Computed values

formula	space group	system	functional	result	experiment
Gd₂S₂Te	I4/mmm	-	PBEsol	theoretical density 6.412 g/cm^3; avg. NN distance rNN 2.851 Å; cell length a 4.398 Å; unit-cell edge length c 13.56 Å; mean Gd-site bond distance (CN = 4) 2.651 Å	-
Nb4O5	P42/nmc	-1.2% biaxial strain in the (100) plane	PET-MAD-S 1.6 (machine-learned potential)	E(ε) − E(0) 4.378 meV/atom; mean in-plane stress σ∥ (positive = tensile) -4.950 GPa	-
NaAuCl₄	P2₁/c	-	PET-OMAD-S+D3(BJ) (machine-learned potential)	V/N 23 Å³ per atom	volume = 26.29 Å³/atom (diffraction)
In₃Al₂As₂Sb₃	Cm	-	HSEsol	computed minimum direct band gap 0.723 eV	-